* silver tetracyanoborate [No. 215], at 1.5 GPa: HSE V/N 18.6 A^3/atom
* Sc3Ni2Cd [No. 123]: LDA V/N 16.6 A^3/atom
* PtSbS [No. 198]: GGA-PBEsol V/N 19.7 A^3/atom
* In2GaAlN4 [No. 44], +2% biaxial strain in the (001) plane: GFN1-xTB (tight binding) V/N 15.3 A^3/atom
* BaCa2Sn [No. 63], -0.8% biaxial strain in the (001) plane: MACE-MPA-0 (machine-learned potential) (remark: doubtful: it relaxed to a cell whose proportions differ from the given one's by over 8%) V/N 39.6 A^3/atom
* Na3GaI4 [No. 139], -3% uniaxial strain along [110]: GGA-PBEsol V/N 32.7 A^3/atom
* ordered In0.875Al0.125Sb [No. 38]: HSE V/N 34.3 A^3/atom
* Mg2Y3 [No. 123], at 4.5 GPa: GGA-PBEsol V/N 25.1 A^3/atom
* TaWIrNi5 [No. 38]: SG4 V/N 12.3 A^3/atom
* Fe2NiPb [No. 123]: GGA-PBEsol V/N 13.8 A^3/atom
* TaW3Se8 [No. 25], -1.6% biaxial strain in the (010) plane: r2SCAN+D3(BJ) V/N 20.3 A^3/atom
* Pb2CdBeS4 [No. 156]: PET-OMat-S (machine-learned potential) V/N 26.8 A^3/atom
* Mn5Fe [Amm2]: HSE V/N 10.0 A^3/atom
* ReW2MoSe8 [No. 44]: r2SCAN+D3(BJ) V/N 20.5 A^3/atom
* CsCl-type lanthanum antimonide [No. 221]: LAK V/N 32.7 A^3/atom [experiment: LaSb (Fm-3m): volume 34.17 Å³/atom (diffraction)]
* SrSnSe2 [No. 123]: vdW-DF V/N 31.4 A^3/atom
* phosphorus pentaiodide [No. 129]: r2SCAN+D3(BJ) V/N 40.0 A^3/atom
* WCo2Cu [I4/mmm]: r²SCAN V/N 11.7 A^3/atom
* SrBi2HfO6 [No. 146]: SCAN V/N 15.5 A^3/atom
* CaIrSn2 [No. 63]: PET-OMat-S (machine-learned potential) V/N 22.9 A^3/atom
* Ca2Nb2SnGe [No. 63], +0.5% uniaxial strain along [010]: GGA-PBEsol V/N 22.8 A^3/atom
* V3Ru2 [No. 123], -2% biaxial strain in the (110) plane: r²SCAN V/N 13.0 A^3/atom
* Mg4Ag4Bi3Sb [No. 107]: PET-OMAD-S (machine-learned potential) V/N 22.6 A^3/atom
* Tl2SiS3 [C2/m]: SG4 V/N 25.5 A^3/atom
* ordered In0.6Al0.4P [No. 160], -2% biaxial strain in the (11-20) plane: r²SCAN V/N 22.9 A^3/atom
* TiMoAs2 [No. 26]: r²SCAN V/N 16.7 A^3/atom
* C14H4Te12 [P-1], at 1.5 GPa: r2SCAN+D3(BJ) V/N 19.2 A^3/atom
* Ta3Mo4 [No. 107]: PET-OMat-S (machine-learned potential) V/N 16.7 A^3/atom
* ZrPdSi [No. 62], +4.5% biaxial strain in the (001) plane: GGA-PBEsol V/N 17.0 A^3/atom
* MgSnSe2 [No. 129]: PET-OMAD-S (machine-learned potential) V/N 23.6 A^3/atom
* Mg3Hg3Se2Te4 [No. 156]: HSE V/N 32.0 A^3/atom
* SiClF3 [Cmc21], at 3 GPa: LDA V/N 13.7 A^3/atom